Computed values

LiNbO3-type ZnSnO3 (space group R3c) was studied in PBEsol, where its crystal density equals 6.825 g cm⁻³, its nearest-neighbor distance averaged over all atoms equals 2.007 Å, its a-axis length equals 5.283 Å, its lattice parameter c equals 14.02 Å and its mean distance between the tin site and the 6 closest atoms equals 2.080 Å. As measured, it has a = 5.262, c = 14.003 Å (powder).

Within r2SCAN, TaTlF8 (space group Amm2, orthorhombic) is found to have a theoretical minimum direct energy gap of 2.721 eV.

Within PET-MAD-S 1.6 (machine-learned potential), InY3S6 (space group Cmc21, orthorhombic) is found to have a K0 of 67 GPa.

Within r2SCAN+D3(BJ), C6H10Br2N2Pt (space group P21/c, monoclinic) is found to have a CBM effective mass of 4.11 m_0.

Li2GeO3 (space group Cmc21, orthorhombic) was studied in HSE06, where its theoretical minimum direct energy gap equals 5.685 eV. In the lab, it shows an optical gap of 6.0 eV.

GaAlAs2 (space group Cm) was studied in PBEsol, where its directionally averaged hole effective mass (harmonic mean) equals 0.181 m_0.

K3SF (space group Pm-3m, cubic) was studied in HSE06, where its crystal density equals 2.163 g cm⁻³, its nearest-neighbor distance averaged over all atoms equals 2.737 Å, its a-axis length equals 5.056 Å and its mean distance between the potassium site and the 2 closest atoms equals 2.528 Å.

Within r2SCAN+rVV10, HfRhPb (space group Pnma) is found to have an E_f of -0.38 eV per atom.